First-principles data

crystal; symmetry; system; method; remark; result; experiment
rhombohedral Si2GeSn; R3m, no. 160; -; PBE; -; electronic density of states near the Fermi level (within about 0.2 eV) 0.056 states/eV per atom; -
GaAlO3; R3m; -; GW (G0W0 from PBE); -; theoretical smallest direct gap 5.044 eV; GaAlO3 (alloy, R-3c): band gap = 6.45 eV (film, XPS energy-loss onset)
Sn2ZrS6; P-3m1; -; r2SCAN+D3(BJ); -; enthalpy of formation -1.01 eV per atom; -
monoclinic Pt3CoSi4; Pm, no. 6; -; LDA; -; enthalpy of formation -0.73 eV per atom; -
trigonal In3BN4; P3m1, no. 156; -; PBEsol; without LO-TO splitting; highest Γ-point phonon frequency 1154 cm⁻¹; -
fluorite titanium dioxide; Fm-3m, no. 225; -; LDA; -; mean atomic volume 8.9 A^3/atom; TiO2 (P42/mnm): volume = 10.39 Å³/atom (300 K, diffraction)
hexagonal Cu4InBi; P-6m2, no. 187; at 8 GPa; PBE; -; "cell length a 4.484 Å; unit-cell edge length c 5.469 Å; theoretical density 10.08 g/cm^3; ⟨dNN⟩ 2.562 Å"; -
orthorhombic Mg2SnSe3; Immm, no. 71; -; PBE; -; hole conductivity effective mass (directional harmonic mean) 0.231 m0; -
C11b tungsten disilicide; -; -; PBEsol; -; mean atomic volume 13.4 A^3/atom; volume = 13.48 Å³/atom (diffraction)
tetragonal barium iron niobate; P4/mmm, no. 123; P4/mmm order with 33% unlike pairs; RPBE; not the ground state; net magnetization 0.44 μB/atom; -
trigonal NiCuIn; P3m1, no. 156; -; SevenNet-0 (machine-learned potential); without LO-TO splitting; highest Γ-point phonon frequency 190 cm⁻¹; -
Al3PNSb; Imm2; -; PBE; -; mean atomic volume 19.0 A^3/atom; -
tetragonal Ba4Sb2O; I4/mmm, no. 139; on the lattice of Sr4Sb2O; PBEsol; -; "⟨dNN⟩ 2.820 Å; average distance from the Ba site to its first coordination shell 2.617 Å"; -
orthorhombic CdPdO2; Pmna, no. 53; -; PBE; -; "cell length a 5.553 Å; cell length b 4.535 Å; unit-cell edge length c 4.640 Å; theoretical density 7.129 g/cm^3; ⟨dNN⟩ 2.090 Å"; -
orthorhombic NbWCN; Pmm2, no. 25; -4.5% biaxial strain in the (010) plane, other dimensions held; r2SCAN; -; lowest Γ-point phonon frequency excluding acoustic modes (imaginary reported as negative) 224.4 cm⁻¹; -
Au3In5Sn3Sb; Amm2; -1.5% biaxial strain in the (001) plane; MACE-MPA-0 (machine-learned potential); -; "elastic strain energy 2.095 meV/atom; mean in-plane stress σ∥ (positive = tensile) -0.836 GPa"; -
cubic MoW3; Fm-3m, no. 225; -; PBEsol; -; "cell length a 6.292 Å; theoretical density 17.26 g/cm^3; ⟨dNN⟩ 2.725 Å; minimum first-shell distance around Mo 2.725 Å; maximum distance from Mo to its first-shell neighbors 2.725 Å"; -
PtNiSi2; Pm; -; PBEsol; -; electronic density of states near the Fermi level (within about 0.4 eV) 0.234 states/eV per atom; -
Td-tungsten ditelluride; -; -2.4% biaxial strain in the (001) plane; MS2; -; electronic density of states near the Fermi level (within about 0.4 eV) 0.228 states/eV per atom; -
Cs4HfSnI12; R-3m; -; MS2; doubtful: it includes the strain energy of another functional's geometry; enthalpy of formation -1.28 eV per atom; -
corundum-type gallium oxide; -; -1% biaxial strain in the (0001) plane; PBE; -; out-of-plane strain normal to (0001) 0.716 %; -
Rh; Fm-3m; -; WC; -; bulk modulus B 289 GPa; bulk modulus = 275 GPa (fcc)
orthorhombic ReAl6; Cmcm, no. 63; +2.4% uniaxial strain along [100], other dimensions held; PBE; -; "⟨dNN⟩ 2.595 Å; minimum first-shell distance around Re 2.541 Å; maximum distance from Re to its first-shell neighbors 2.724 Å"; -
hexagonal PtSb; P6_3/mmc, no. 194; on the lattice of PtBi; WC; -; "electronic density of states near the Fermi level (within about 0.2 eV) 0.512 states/eV per atom; ⟨vF⟩ 7.709 10⁵ m/s"; -